Calculated properties

HSE06 gives V3KO8 [P2_1/m, No. 11] a calculated E_gap of 3.5 eV. When it is measured, the band gap is 1.91 eV (powder, diffuse reflectance).

r2SCAN gives Ir2Si [Fm-3m, No. 225] a bulk elastic modulus of 277 GPa.